Calculated properties

Crystal & Space group & System & lab value & Method & Result \\
\hline
CBrN & Imm2 & - & - & rVV10 & average volume per atom 23.0 Å^3/atom \\
LaPS & Pnma & -1.5% uniaxial strain along [100] & - & r²SCAN & average volume per atom 23.1 Å^3/atom \\
intermetallic FePd3 & Pmmn & spins 90° spiral & FePd3 (Cu3Au type, Pm-3m): saturation moment per atom = 1 μB (approximate value) & WC & magnetic moment per atom 0.00 μB per atom \\
intermetallic Au3Cu & Pmmn & - & Au3Cu (Pm-3m): volume = 15.76 Å³/atom (diffraction) & r²SCAN & average volume per atom 16.2 Å^3/atom \\